DFT results

| Compound | Space group | System | Theory | Remark | Result | experiment |
|---|---|---|---|---|---|---|
| CoCu2Ni2 | R3m | P = 15 GPa | PBEsol | - | cell volume per atom 10.1 Å³/atom | - |
| GeSi | Cm | - | PBEsol | - | theoretical Eg^dir 0.930 eV | - |
| bismuth cobaltite | R3c | -1% equibiaxial strain in (0001) | PBEsol | - | strain energy 2.498 meV per atom; direction-averaged in-plane stress σip (positive for tension) -3.397 GPa | - |
| Al2GaN4Y | P3m1 | - | LDA | without LO-TO splitting | ω_max(Γ) 803 cm-1 | - |
| tetragonal zirconium dioxide | - | -1.5% equibiaxial strain in (001) | rigid-ion Morse (force field) | doubtful | strain energy 12.02 meV per atom; direction-averaged in-plane stress σip (positive for tension) -11.95 GPa | - |
| AlGaN2 | P4/mmm | uniaxially strained by -3% along [001] | LDA | - | theoretical E_gap 1.29 eV | - |
| wurtzite InSb | P63mc | - | PBE | - | Voigt–Reuss–Hill shear modulus 18.82 GPa; aggregate Young's modulus Y (VRH) 48.26 GPa; C11 64.00 GPa; C12 26.33 GPa; C13 19.26 GPa; C33 74.43 GPa | InSb (F-43m): shear modulus 22.1 GPa (isotropic average of measured elastic constants); InSb (zincblende, F-43m): Young's modulus 61.9 GPa (isotropic polycrystal average) |
| Pb2GeSi | R3m | - | TPSS | - | density of states N(E) averaged over approximately EF ± 0.2 eV 0.540 states/eV per atom; Fermi velocity averaged over the Fermi surface 7.773 10⁵ m/s | - |
| PtNi5 | P-3m1 | - | r²SCAN | doubtful: it includes the strain energy of another functional's geometry | formation enthalpy 0.04 eV per atom | - |
| CsAuC2N2 | R-3 | - | SevenNet-0 (machine-learned potential) | - | C44 3.33 GPa; ν (Hill average) 0.331; polycrystalline longitudinal sound velocity 2.298 km/s; transverse wave speed cT in a polycrystalline solid 1.156 km/s; Debye temperature from elastic constants 122.2 K | - |
| Co3MoNb3Ru5 | Pmm2 | uniaxially strained by +1% along [001] | PBE | - | cell volume per atom 14.1 Å³/atom | - |
| MgO2Zn | C2/m | - | HSE06@PBE | - | theoretical E_gap 3.81 eV | Mg0.5Zn0.5O (alloy): band gap 4.5 eV (film) |
| rutile titania | P4_2/mnm | uniaxially strained by -1.2% along [001] | Buckingham (force field) | - | cell volume per atom 10.1 Å³/atom | unstrained TiO2 (P42/mnm): volume 10.39 Å³/atom (diffraction) |
| Al3As2In3Sb4 | P3m1 | - | PBEsol | - | cell volume per atom 29.7 Å³/atom | - |
| CuTi | P3m1 | - | EAM (force field) | - | cell volume per atom 15.3 Å³/atom | CuTi (P4/mmm): volume 14.08 Å³/atom (diffraction) |
| MoSeTe3Zr | P3m1 | - | rev-vdW-DF2 | - | formation enthalpy -0.61 eV per atom | - |